{"formula": "MgInSnSb", "sg": "P4mm", "case": "-1.5% uniaxial strain along [001]", "xc": "PET-MAD-S 1.6 (machine-learned potential)", "volume [Å3/atom]": 25.4}
{"formula": "RbMg4Sb3 (rubidium magnesium antimonide)", "sg": "P4/mmm, #123", "xc": "AM05", "volume [Å3/atom]": 31.1}
{"formula": "InB3N4", "sg": "Cm, #8", "xc": "DFT (PBEsol)", "volume [Å3/atom]": 8.6}
{"formula": "GeTe", "sg": "I4/mmm, #139", "experimental value": "GeTe (Fm-3m): volume = 27.27 Å³/atom (diffraction)", "xc": "DFT (LDA)", "volume [Å3/atom]": 25.4}
{"formula": "Ag-Hf-Rh compound Ag3HfRh8", "sg": "P3m1, #156", "xc": "DFT (r2SCAN)", "volume [Å3/atom]": 15.7}
{"formula": "Gd6CoTe2 (gadolinium cobalt telluride)", "sg": "P-62m, #189", "case": "ε_[0001] = -1%, uniaxial", "xc": "MACE-MPA-0 (machine-learned potential)", "volume [Å3/atom]": 27.0}
{"formula": "CdGaSbSe", "sg": "R3m, #160", "xc": "DFT (r2SCAN)", "volume [Å3/atom]": 28.9}
{"formula": "Mg-Pd-Pb compound Mg3Pd4Pb2", "sg": "P-3m1, #164", "xc": "MACE-MPA-0 (machine-learned potential)", "volume [Å3/atom]": 18.6}
{"formula": "W2FeB2 (tungsten iron boride)", "sg": "P4/mbm, #127", "case": "ε_[001] = +0.5%, uniaxial", "xc": "TPSS", "volume [Å3/atom]": 10.5}
{"formula": "Cd3Hg2ZnTe6 (cadmium mercury zinc telluride)", "sg": "P3m1, #156", "xc": "Stillinger-Weber (force field)", "volume [Å3/atom]": 32.8}
{"formula": "SrTaNO2", "sg": "Pmc2_1, #26", "xc": "hybrid DFT (HSE06)", "volume [Å3/atom]": 13.2}
{"formula": "In5AlP4As2", "sg": "P3m1, #156", "case": "biaxial ε_∥ = +1%, (11-20) plane", "xc": "GFN1-xTB (tight binding)", "volume [Å3/atom]": 26.2}
{"formula": "Ti2Ir2Co2CdGa", "sg": "P-4m2, #115", "xc": "rVV10", "volume [Å3/atom]": 14.6}
{"formula": "Mg2TiGeO6", "sg": "C2/m, #12", "xc": "rigid-ion Morse (force field)", "volume [Å3/atom]": 9.7}
{"formula": "Pb3S2Te", "sg": "P-3m1, #164", "case": "P-3m1 ordering, 33% unlike pairs", "xc": "MACE-MPA-0 (machine-learned potential)", "volume [Å3/atom]": 29.9}
{"formula": "ordered Ge0.4Si0.6", "sg": "Imma, #74", "xc": "DFT (PBEsol)", "volume [Å3/atom]": 21.0}
{"formula": "Y6NiGe2", "sg": "P-62m", "case": "-1% biaxial strain in the (10-10) plane", "xc": "PET-OMAD-S (machine-learned potential)", "volume [Å3/atom]": 23.8}
{"formula": "CsSnBiBr6 (cesium tin bismuth bromide)", "sg": "P312, #149", "xc": "vdW-DF-cx", "volume [Å3/atom]": 42.7}
{"formula": "AlSiSbN4", "sg": "R3", "xc": "DFT (PBEsol)", "volume [Å3/atom]": 16.8}
{"formula": "Hf3Cr2C2N3", "sg": "R3m, #160", "xc": "DFT (PBEsol)", "volume [Å3/atom]": 10.4}
{"formula": "Fe-Co-Ni compound FeCo4Ni8", "sg": "C2/m, #12", "case": "at 2 GPa", "xc": "SevenNet-l3i5 (machine-learned potential)", "volume [Å3/atom]": 10.7}
{"formula": "Y3MnFeSb3O14", "sg": "R-3m, #166", "xc": "PET-OMat-S (machine-learned potential)", "volume [Å3/atom]": 12.7}
{"formula": "SnSi5 (tin silicide)", "sg": "C222, #21", "xc": "DFT (r2SCAN)", "volume [Å3/atom]": 22.2}
{"formula": "Ti-In compound Ti5In2", "sg": "C2/m, #12", "xc": "DFT (PBEsol)", "volume [Å3/atom]": 17.6}
{"formula": "infinite-layer CaCuO2", "xc": "DFT (r2SCAN)", "volume [Å3/atom]": 11.6}
{"formula": "ordered Nb3In0.25Al0.75", "sg": "Pmmm, #47", "case": "ε_[010] = -1.5%, uniaxial", "xc": "SevenNet-l3i5 (machine-learned potential)", "volume [Å3/atom]": 17.9}
{"formula": "MgO (magnesium oxide)", "sg": "I4/m, #87", "experimental value": "MgO (Fm-3m): volume = 9.35 Å³/atom (300 K, diffraction)", "xc": "PET-OMat-S (machine-learned potential)", "volume [Å3/atom]": 14.5}
{"formula": "Mn2AlInN (manganese aluminum indium nitride)", "sg": "P4/mmm, #123", "xc": "SCAN", "remark": "doubtful", "volume [Å3/atom]": 14.0}
{"formula": "ZrSiC2", "sg": "Pmm2, #25", "xc": "DFT (r2SCAN)", "volume [Å3/atom]": 12.6}
{"formula": "Cd3Sn3S4Se2", "sg": "C2/m, #12", "xc": "hybrid DFT (HSE06)", "volume [Å3/atom]": 23.5}
{"formula": "Ti3IrNi3Si5 (titanium iridium nickel silicide)", "sg": "R3m, #160", "case": "biaxial ε_∥ = +1%, (0001) plane", "xc": "PET-OMat-S (machine-learned potential)", "volume [Å3/atom]": 15.1}
{"formula": "ordered Au3In0.5Al0.5", "sg": "P4/mmm, #123", "xc": "WC", "volume [Å3/atom]": 17.3}